Calculated properties

We ran PBEsol on AuZnInSe3 in Cm, no. 8 and found that its cell volume per atom is 25.5 A^3/atom.
We ran HSE06 on NaMgSbCl6 in P312 and found that its calculated band gap is 4.16 eV.
We ran HSEsol on Ca5In in C2/m, no. 12 (remark: doubtful) and found that its average DOS within approximately ±0.2 eV of the Fermi level is 0.607 states/eV per atom.
When In2S2Se in R-3m is calculated with rev-vdW-DF2, the Hill-averaged shear modulus GH is 23.06 GPa, the polycrystalline Young's modulus (Hill) is 57.79 GPa, the elastic constant C11 is 110.2 GPa, the elastic constant C12 is 37.72 GPa and the elastic constant C13 is 19.10 GPa.
We ran HSE12 on Ta6NbWC4N4 in Fmm2 and found that its average DOS within approximately ±0.4 eV of the Fermi level is 0.313 states/eV per atom.
When ordered SnS0.25Se0.25Te0.5 in Cmmm, no. 65 (P = 1 GPa) is calculated with N12, the cell volume per atom is 28.1 A^3/atom.
We ran r2SCAN+D3(BJ) on TiHfZrTaSe8 in Cm, no. 8 and found that its cell length a is 13.87 Å, its lattice parameter b is 3.634 Å, its unit-cell parameter c is 12.63 Å, its density is 6.635 g cm⁻³, its mean distance to the closest neighbouring atom is 2.593 Å and its β (conventional cell) is 117.3 deg.
We ran PBEsol on Ba2ZnAg3Sn4 in P-4m2, no. 115 and found that its formation enthalpy is -0.44 eV per atom.
When HfSn3S4Se2Te2 in Cm (-2.4% biaxial strain in the (001) plane) is calculated with HSE06+D3(BJ), the average DOS within approximately ±0.4 eV of the Fermi level is 0.148 states/eV per atom.
We ran r2SCANh on ordered AlP0.2Sb0.8 in I-4, no. 82 and found that its calculated Eg (direct) is 2.281 eV.
As measured, unstrained Ni2SiO4 (Fd-3m) has a volume of 9.30 Å³/atom (293 K, diffraction). When gamma-Ni2SiO4 (biaxial ε∥ = +2%, (001) plane) is calculated with PBEsol, the cell volume per atom is 9.4 A^3/atom.
When a sheet of Bi2O2ClBr (-2% biaxial strain in its plane) is calculated with LDA, the softest optical mode frequency at q = 0 (negative if unstable) is 72.99 cm-1.